Calculated properties

RbNaPb2Br6 in #123 by LDA -> atomic volume 38.1 Å^3/atom
Sr2ZrHfO6 in #99 by PBEsol -> total energy with respect to the P4/mmm structure -1.17 meV per atom
4H-SiC in #186, +1.5% biaxial strain in the (0001) plane by GFN1-xTB (tight binding) -> atomic volume 11.6 Å^3/atom [measured: unstrained SiC (R3m): volume 10.33 Å³/atom (diffraction)]
rutile TiO2 in P42/mnm by AM05 (remark: doubtful: it includes the strain energy of another functional's geometry) -> enthalpy of formation -3.03 eV per atom [measured: formation enthalpy -943.9 kJ/mol (298 K, CODATA review of thermochemical data)]
CdZnSe2 in #26 by PBE -> elastic-constant Debye temperature TD 214.7 K
TaMoSSe3 in #156, +1% biaxial strain in the (0001) plane by r²SCAN+rVV10 -> DOS within ~0.2 eV of EF 0.421 states/eV per atom
ScHO2 in #11 by PBE0 -> calculated band gap 6.53 eV
CuNi3Sn2Bi in Cm, +2% uniaxial strain along [001] by PET-OMat-S (machine-learned potential) -> atomic volume 17.6 Å^3/atom
HfTiO4 in #47 by PBE (remark: doubtful) -> electron effective mass m* 1.01 m_e
LaPb2TaO6 in C2/m, +2.4% biaxial strain in the (001) plane by PBE -> calculated Eg (direct) 1.940 eV
NaNbO3 in R3m, +2.4% biaxial strain in the (0001) plane by r²SCAN+rVV10 -> calculated Eg (direct) 3.886 eV [measured: unstrained NaNbO3 (Pbcm): smallest direct gap 4.45 eV (295 K, spectroscopic ellipsometry)]
Pb3SSeTe in #156 by PET-OMat-S (machine-learned potential) -> arithmetic mean of the Voigt and Reuss shear moduli 21.36 GPa, E_VRH 54.90 GPa, C11 70.45 GPa, C12 24.92 GPa, C13 33.85 GPa, C33 57.11 GPa